Computed values

Q: What does r2SCAN give for Ti3Sn (space group Pmmn) (-1% uniaxial strain along [001])?
A: The volume is 17.8 Å³/atom.

Q: What does PBEsol give for ZnTiGa$_{2}$ (space group P4/mmm) (constrained to the MgTiGa$_{2}$ lattice)?
A: The elastic Debye temperature is 369.0 K.

Q: What does HSE06 give for CoPtNi2Ag4 (space group I4mm) (remark: doubtful)?
A: The elastic constant C44 is 53.38 GPa, the Poisson's ratio (Hill average) is 0.346, the longitudinal speed of sound in a polycrystal is 3.940 km/s, the transverse speed of sound in a polycrystal is 1.913 km/s and the elastic Debye temperature is 257.1 K.

Q: What does TPSS give for Hf$_{2}$IrRhMn$_{2}$Ga$_{2}$ (space group P$\bar{4}$m2) (remark: doubtful: the run may have ended in a false, metastable or unconverged electronic or spin state)?
A: The density of states within about 0.2 eV of the Fermi level is 0.795 states/eV per atom, the spin polarisation near the Fermi level is -20.61 % and the largest spin moment on one atom is 3.178 μB.

Task: estimate the r2SCAN+rVV10 result for Mg$_{3}$La$_{3}$RuPd$_{2}$ (space group P$\bar{6}$2m).
Answer: density of states within about 0.2 eV of the Fermi level 0.665 states/eV per atom

Task: estimate the r2SCAN result for MgLi$_{2}$GeS$_{4}$ (space group I$\bar{4}$2m) (constrained to the MgLi$_{2}$SnS$_{4}$ lattice).
Answer: elastic constant C33 43.05 GPa, elastic constant C44 23.60 GPa, Poisson's ratio (Hill average) 0.253, longitudinal speed of sound in a polycrystal 5.166 km/s, transverse speed of sound in a polycrystal 2.969 km/s and elastic Debye temperature 349.6 K

Task: estimate the HSE12s result for inverse perovskite Ca$_{3}$SnO (-0.75% uniaxial deformation along [111]).
Answer: volume 22.4 Å³/atom
In the lab, unstrained Ca3SnO (Pm-3m) shows a volume of 22.59 Å³/atom (diffraction).

Task: estimate the optB88-vdW result for RuRh (space group P$\bar{3}$m1) (+1% uniaxial deformation along [11$\bar{2}$0]).
Answer: density of states within about 0.2 eV of the Fermi level 1.188 states/eV per atom

Task: estimate the LDA result for Ta$_{2}$Ti$_{2}$BiSb (space group I4mm).
Answer: density of states within about 0.2 eV of the Fermi level 0.623 states/eV per atom

Task: estimate the PBEsol result for MnCo$_{5}$Tl$_{6}$ (space group Cmmm) ((001) in-plane biaxial strain of +2%, no out-of-plane cell relaxation).
Answer: magnetic moment 0.67 μB/atom

Q: What does MACE-MPA-0 (machine-learned potential) give for Ca$_{3}$TaO$_{6}$ (space group C2/m) (biaxially strained by +1.5% in the (100) plane)?
A: The volume is 14.3 Å³/atom.

Q: What does SCAN+rVV10 give for CuTi2Sb3 (space group P-4m2)?
A: The density of states within about 0.2 eV of the Fermi level is 0.733 states/eV per atom.

Q: What does r2SCAN-L give for Ti$_{2}$WPt$_{3}$ (space group P3m1) (under 6 GPa) (remark: doubtful: the average over energy may be far from the value at the Fermi level itself, and can even change the other way)?
A: The density of states within about 0.2 eV of the Fermi level is 0.850 states/eV per atom.

Task: estimate the TM result for Y$_{3}$Ir (space group Cmcm) (under 6 GPa).
Answer: density of states within about 0.2 eV of the Fermi level 1.058 states/eV per atom

Q: What does r2SCAN give for LiScTaCoCu$_{2}$Al$_{3}$ (space group Pm) (biaxially strained by -0.8% in the (001) plane)?
A: The lattice constant a is 6.187 Å, the lattice constant b is 3.808 Å, the lattice constant c is 6.372 Å, the density is 6.185 g/cm³, the mean distance to the nearest neighbour is 2.468 Å and the shortest distance from Li to its first shell of neighbours is 2.595 Å.

Q: What does rVV10 give for C8H6N2S6 (space group P21/c) (at 1 GPa)?
A: The volume is 12.6 Å³/atom.
Experiment gives C8H6N2S6 (P21/c) at ambient pressure a volume of 13.60 Å³/atom (150 K, diffraction).

Task: estimate the r2SCAN result for Ni$_{3}$S$_{4}$ (space group C2/m) (constrained to the Ni$_{3}$Se$_{4}$ lattice).
Answer: density of states within about 0.2 eV of the Fermi level 0.686 states/eV per atom

Task: estimate the revTPSS result for Pb$_{4}$CdSe$_{5}$ (space group I4/mmm).
Answer: hole mass (harmonic mean over directions) 0.237 m_e and median energy of the optical transitions 2.666 eV

Task: estimate the r2SCAN result for CoPdSi$_{2}$ (space group P4mm).
Answer: density of states within about 0.2 eV of the Fermi level 0.459 states/eV per atom and mean Fermi velocity 3.795 10⁵ m/s

Q: What does SCAN give for TiWN (space group P4/nmm) (remark: doubtful: it includes the strain energy of another functional's geometry)?
A: The formation energy is -1.15 eV/atom.

Q: What does rVV10 give for C$_{3}$H$_{20}$Cl$_{2}$N$_{2}$O$_{5}$Pt (space group P$\bar{1}$) (under 1 GPa)?
A: The volume is 8.6 Å³/atom.
Experiment gives C3H20Cl2N2O5Pt (P-1) at ambient pressure a volume of 9.32 Å³/atom (150 K, diffraction).

Q: What does HLE17 give for Ga2PAs (space group Cm)?
A: The theoretical band gap is 1.29 eV.
Experimentally, Ga2PAs (alloy, F-43m) has a band gap of 2.0 eV (300 K).

Task: estimate the optB88-vdW result for AuPd$_{4}$Sb (space group R$\bar{3}$m).
Answer: density of states within about 0.2 eV of the Fermi level 0.400 states/eV per atom

Task: estimate the MN12-L result for Cr2B (space group Fddd) (+4.5% uniaxial strain along [100]) (remark: doubtful: the average over energy may be far from the value at the Fermi level itself, and can even change the other way).
Answer: density of states within about 0.4 eV of the Fermi level 0.718 states/eV per atom

Task: estimate the r2SCAN+D3(BJ) result for BiInOS$_{2}$ (space group P4/nmm).
Answer: electron effective mass 0.36 m_e

Q: What does MACE-MPA-0 (machine-learned potential) give for Zr$_{3}$Ir (space group Pm$\bar{3}$n) (constrained to the Nb$_{3}$Ir lattice)?
A: The elastic constant C11 is 253.5 GPa, the elastic constant C12 is 199.2 GPa and the elastic constant C44 is -31.64 GPa.

Task: estimate the PBEsol result for MnIn$_{2}$SnO$_{6}$ (space group R3) (biaxially strained by +1.5% in the (10$\bar{1}$0) plane).
Answer: magnetic moment 0.49 μB/atom

Q: What does evGW0@r2SCAN give for In$_{2}$O$_{3}$ (space group Cmc2$_{1}$) (biaxially strained by -3% in the (001) plane)?
A: The theoretical band gap is 3.01 eV.
As measured, unstrained In2O3 (Ia-3) has a band gap of 2.8 eV (indirect).

Task: estimate the r2SCAN+rVV10 result for Ba$_{2}$CrNbO$_{6}$ (space group Fm$\bar{3}$m) (-1.6% uniaxial deformation along [111]) (remark: not the ground state).
Answer: theoretical band gap 1.56 eV

Q: What does PBEsol give for B$_{6}$NAs$_{5}$ (space group Pmm2) (remark: doubtful: the gap is so narrow that the bands may be inverted)?
A: The electron effective mass is 0.35 m_e.

Q: What does PBEsol give for V$_{3}$Mn$_{4}$Ga (space group Pmmm)?
A: The shear modulus (Hill average) is 114.9 GPa, the Young's modulus (Hill average) is 295.4 GPa, the Poisson's ratio (Hill average) is 0.285, the longitudinal speed of sound in a polycrystal is 6.956 km/s, the transverse speed of sound in a polycrystal is 3.812 km/s and the elastic Debye temperature is 558.8 K.

Task: estimate the PBEsol result for ordered Ba$_{0.5}$Sr$_{0.5}$O (space group P$\bar{6}$m2).
Answer: lattice constant a 3.635 Å, lattice constant c 6.366 Å, density 5.856 g/cm³, mean distance to the nearest neighbour 2.613 Å, shortest distance from O to its first shell of neighbours 2.592 Å and longest distance from O to its first shell of neighbours 2.678 Å